First-principles data

SrYPb₄ (I4̄m2) by PET-OMat-S (machine-learned potential) → V/N 34.3 A^3/atom
Sr₂Bi₂O₂Se₃ (C2/m) by DFT-LDA → V/N 23.5 A^3/atom; vs experiment: Sr2Bi2O2Se3 (P21/c): volume 24.33 Å³/atom (295 K, diffraction)
Ti₂PtAl₃ (P3m1) by GGA-PBEsol → V/N 16.0 A^3/atom
In₂GaAlN₄ (P3m1) by r2SCAN meta-GGA → V/N 13.2 A^3/atom
MgCo₆P₄ (P6̄m2) by r2SCAN meta-GGA → V/N 11.1 A^3/atom; vs experiment: volume 11.62 Å³/atom (diffraction)
ScZrP₂ (R3̄m) by MACE-MPA-0 (machine-learned potential) → V/N 18.3 A^3/atom
KBC (P6₃/mmc) by SCAN → V/N 11.5 A^3/atom
Pd₄GeSi (P4/mmm) by r2SCAN+SOC → V/N 15.9 A^3/atom
NaNbS₂ (P6₃/mmc) by WC → V/N 17.7 A^3/atom; vs experiment: volume 17.81 Å³/atom (diffraction)
KHCl₂ (I4/mcm) by GGA-PBEsol → V/N 22.9 A^3/atom
Pt₄Mg₃In₅ (P4̄3m) by rev-vdW-DF2 → V/N 21.9 A^3/atom
Ba₂Rh₂Zn (R3̄m), -2.4% biaxial strain in the (0001) plane by r2SCAN meta-GGA → V/N 32.3 A^3/atom
Cd₄STe₃ (C2/m) by r2SCAN meta-GGA → V/N 26.3 A^3/atom
RuCuTi₂ (Fm3̄m) by GGA-PBEsol → V/N 14.1 A^3/atom
RhSbSe (P213) by r2SCAN+rVV10 → V/N 19.9 A^3/atom
YScCd (I4mm) by HSEsol → V/N 25.2 A^3/atom